crystal & space group & observed & theory & remark & result \\
\hline
ordered In0.5Al0.5P0.25Sb0.75 & Pmm2 & - & DFT-PBEsol & - & lattice constant a 4.380 Å; lattice constant b 8.710 Å; lattice constant c 6.141 Å; density 4.819 g/cm³; mean distance to the nearest neighbour 2.578 Å \\
CaCu5-type GdCo5 & - & volume = 14.16 Å³/atom (diffraction) & DFT-PBE & - & volume 13.9 Å³ per atom \\
Hf3Ti2MoN6 & Pm & - & PET-OMat-S (machine-learned potential) & - & volume 10.8 Å³ per atom \\
In2GeSiO7 & Cm & - & DFT (LDA) & doubtful: it includes the strain energy of another functional's geometry & formation energy -2.20 eV per atom \\